First-principles data

At the DFT (PBE) level, a (100)-oriented slab of ZnSrPF (thickness of about 8 Å, with substitution of the outermost Zn by Mg) shows an electron affinity of 2.75 eV.
According to MS2, a (111)-oriented slab of Co (cobalt) (approximately 8 Å thick) has a net magnetic moment of 1.79 μB/atom.
According to DFT (PBEsol), the (112̄0) surface of rhombohedral Sr₂N (strontium subnitride) [R3̄m] (thickness t = 3.8 Å) has a surface energy of 0.46 J/m2.
According to DFT (PBEsol), Cu substituting for Hf (CuHf) in baddeleyite-type hafnium oxide (Cu doping level: 12.5%) has a lattice constant a of 5.089 Å, a lattice constant b of 5.122 Å, a lattice constant c of 5.276 Å, a mean distance from the doped site to its 7 nearest neighbours of 2.133 Å and a change in volume per atom of -0.926 %.
At the DFT (PBEsol) level, a neutral As monovacancy (VAs) in tetragonal ordered AlP₀.₇₅As₀.₂₅ [P4̄m2] (biaxially strained by +1.5% in the (001) plane, cell of 32 atoms) (remark: doubtful) shows a net spin moment of the cell of 1 μB.
According to DFT-LDA, Ga substituting for Cd (GaCd) in orthorhombic CdNaSb [Pnma] (site fraction 1/8) has a theoretical gap between filled and empty levels of 0.000 eV.
According to WC, orthorhombic ordered PdGe₀.₅Si₀.₅ [Pmn2₁] has a density of states within about 0.4 eV of the Fermi level of 0.291 states/eV per atom.
According to PBE0@PBE, O substituting for N (site 4 of 4) in Si2GeN4 [P21/m] (1 in 16) has a theoretical widest gap near the Fermi level of 2.559 eV, a theoretical gap between filled and empty levels of 2.150 eV, a net spin moment of the cell of 1 μB and a largest spin moment on one atom of 0.229 μB.
At the HSE06 hybrid DFT level, the (110) surface of zinc blende copper(I) chloride (thickness t = 5.6 Å) shows an ionization energy of 6.54 eV.
According to r2SCAN meta-GGA, monoclinic Ga₂InAs₃ [Cm] has a density of 5.392 g/cm³, a mean distance to the nearest neighbour of 2.481 Å, a lattice constant a of 21.34 Å, a lattice constant b of 4.105 Å, a lattice constant c of 7.136 Å and a β of the conventional cell of 109.3 °.
At the vdW-DF-C09 level, the (001) surface of RuCo4 [C2/m] (10.5 Å film) shows a work function of 4.15 eV.
At the DFT (PBEsol) level, the (100) surface of orthorhombic VTa₂C₃ [Immm] (thickness t = 9.2 Å) shows a work function of 4.22 eV.
According to DFT (PBE), the (010) surface of monoclinic Pd₄LaSrAs₄ [C2/m] (thickness t = 8.6 Å) (remark: doubtful: it includes the strain energy of another functional's geometry) has a surface energy of 0.92 J/m2.
According to DFT (PBE), rhombohedral Ga₃InSbP₃ [R3m] has a volume of 24.3 Å³/atom.
According to DFT (PBEsol), the (111) surface of fluorite cadmium fluoride [Fm3̄m] (thickness t = 19.0 Å) has a theoretical smallest direct gap of 3.141 eV. In experiments on bulk CdF2 (Fm-3m), the smallest direct gap is 8.4 eV.
According to LDA+SOC, monoclinic ZrHfSe₂Te₂ [P2/m] (remark: doubtful: it includes the strain energy of another functional's geometry) has a formation energy of -1.06 eV/atom.
According to DFT (PBE), the (010) surface of orthorhombic W₃SiGe₅ [Fmm2] (thickness t = 7.1 Å) has a work function of 4.38 eV.
According to DFT (PBEsol), the (11-20) surface of CoAuIn2Al2 [R-3m] (8.4 Å film) has a work function of 4.32 eV.
According to SevenNet-l3i5 (machine-learned potential), orthorhombic MnCrAs₂ [Pmc2₁] has a bulk modulus of 98 GPa.
At the DFT (PBEsol) level, a neutral Si vacancy (next to 2 Ge, 3 Si and 5 W) in W2GeSi3 [Cmmm] (24-atom cell) shows a mean outward shift of the defect site's first shell of neighbours of -0.033 Å and a largest shift of a host atom of 0.165 Å.
According to r²SCAN+rVV10, monoclinic Sn₂Ge₂SSe₃ [Pm] has a lattice constant a of 4.572 Å, a lattice constant b of 3.913 Å, a lattice constant c of 11.16 Å and a β of the conventional cell of 90.00 °.
According to DFT (PBE), the (010) surface of monoclinic InCuSeS [Cc] (thickness t = 8.0 Å) has an ionization energy of 4.97 eV.
According to DFT (PBE), monoclinic CdZn₃Mg₆O₁₀ [Pm] has a hole mass (harmonic mean over directions) of 1.116 m_e and an energy of mixing from Mg3Zn2O5 and Mg3Cd2O5 in the R-3m structure of 12.81 meV/atom.
At the DFT (PBEsol) level, a neutral Zr-on-Ti antisite (ZrTi) in orthorhombic ordered Zr₀.₅Ti₀.₅Si₂ [Amm2] (30-site supercell) shows a mean outward shift of the defect site's first shell of neighbours of 0.054 Å and a largest shift of a host atom of 0.067 Å.
According to DFT (PBEsol), normal spinel zinc ferrite (remark: not the ground state; doubtful) has a net magnetic moment of 1.08 μB/atom.
According to PET-OMAD-S+D3(BJ) (machine-learned potential), Ba3AlAs3 [Cmce] has a formation energy of -1.04 eV/atom.
According to DFT (PBE), orthorhombic CrTaO₄ (chromium tantalate) [Cmmm] has a volume of 11.1 Å³/atom.
At the Buckingham (force field) level, the (001) surface of titanium dioxide(B) [C2/m] (thickness t = 18.8 Å) shows a surface energy of 1.04 J/m2. As measured, TiO2 (rutile, P42/mnm) has a mean surface energy of 2.2 J/m² (calorimetry).
At the DFT (PBE) level, the (001) surface of monoclinic ordered Hf₀.₅Zr₀.₅O₂ [P2₁] (thickness t = 15.8 Å) shows a mean distance to the nearest neighbour of 2.064 Å, a distance between the film's outermost nuclei of 15.08 Å and a shortest distance between two atoms of 1.922 Å.
According to r2SCAN meta-GGA, a neutral Zr monovacancy (VZr) in monoclinic Pt₃ZrSi₄ [Pm] (32-site supercell, all Δμ = 0 relative to the elemental phases) has a formation energy of 1.89 eV.
At the MACE-MPA-0 (machine-learned potential) level, triclinic In₂Na₁₀Se₃S₅ [P1] shows a bulk modulus of 23 GPa.
At the DFT (PBE) level, As substituting for O (AsO) (5-fold site) in tetragonal BaSrTi₂O₆ (BST50) [I4mm] (As doping level: 16.7%) shows a lattice constant a of 5.764 Å, a lattice constant c of 10.41 Å, a mean distance from the doped site to its 2 nearest neighbours of 2.614 Å and a change in volume per atom of 32.31 %.